Simulation summary

r2SCAN+rVV10 gives NbCuK2S4 (Fddd) a magnetic moment of 0.00 μB/atom.

DFT-PBE predicts that PtNpB2 (R-3m) has a density of 11.71 g/cm³, an energy above competing phases of 566 meV/atom, a cohesive energy of 5.74 eV/atom and a states at Fermi level of 1.21 per eV per atom.

r2SCAN+U predicts that WCoCuTlO6 (P-1) has a formation energy of -1.45 eV/atom.

DFT-r2SCAN gives LuRbO2 (R-3m) an electronic permittivity of 3.53, a lowest optical vibration at Γ of 70 cm⁻¹ and a highest vibration at Γ, with the longitudinal shift of 496 cm⁻¹.

r2SCAN+rVV10 predicts that rubidium hexafluoroplumbate (Fm-3m) has a formation energy of -2.62 eV/atom.

DFT-r2SCAN gives rubidium zinc phosphate (P2_1) a formation energy of -2.31 eV/atom.

r2SCAN+rVV10 gives Cs3AuO2 (Ibam) a volume of 28.3 Å³/atom. Measurements on Cs3AuO2 (P21/c) find a volume of 28.83 Å³/atom (diffraction).

r2SCAN+rVV10 gives SnNaP (P6_3mc) a calculated least direct gap of 1.62 eV.

DFT-HSE06 gives sodium tetracyanoborate (Fd-3m) a calculated least direct gap of 8.21 eV.

r2SCAN+rVV10 gives InTlF2 (C2/c) a magnetic moment of 0.00 μB/atom.

DFT-r2SCAN gives Gd3LuAs4 (Pm-3m) a density of 7.90 g/cm³, an energy above competing phases of 12 meV/atom, a cohesive energy of 5.20 eV/atom and a states at Fermi level of 0.07 per eV per atom.

DFT-r2SCAN predicts that Ga2Mg (P6_3/mmc) has a density of 4.94 g/cm³, an energy above competing phases of -4 meV/atom, a cohesive energy of 2.61 eV/atom and a states at Fermi level of 0.23 per eV per atom.

HSEsol predicts that LiAlS2 (P-4m2) has a magnetic moment of 0.00 μB/atom.

DFT-r2SCAN predicts that Al2Si3O8F2 (Cm) has a formation energy of -3.19 eV/atom.

DFT-r2SCAN gives Ru2Cr2C (P-3m1) (no spin) a shear modulus of 164 GPa and a Young's modulus of 417 GPa.

DD-r2SCANH with spin-orbit coupling predicts that bismuth oxysulfide (Pnnm) has a calculated band gap of 1.39 eV.

DFT-PBE predicts that CH2B2O2 (I212121) has a formation energy of -1.20 eV/atom.

DFT-r2SCAN gives PtZrP (P6_3/mmc) a volume of 17.1 Å³/atom.

DFT-r2SCAN predicts that NiSiP4 (P2_12_12) (no spin) has a shear modulus of 86.5 GPa and a Young's modulus of 213 GPa.

DFT-r2SCAN gives GaOs2Ta2 (R-3m) a bulk modulus of 261 GPa.

DFT-r2SCAN gives Ni2LaSr3O8 (Amm2) a volume of 12.7 Å³/atom.

vdW-DF3-opt2 gives ScCuSrS3 (Cmcm) a formation energy of -1.75 eV/atom.

r2SCANh predicts that Zn2CaP2 (P-3m1) has a calculated least direct gap of 1.96 eV and a density of 4.06 g/cm³.

r2SCAN+rVV10 predicts that boron trioxide (R-3c) has a formation energy of -2.53 eV/atom. In the lab, B2O3 (phase not stated) shows a formation enthalpy of -1263.6 kJ/mol, or -2.6193 eV/atom (298 K).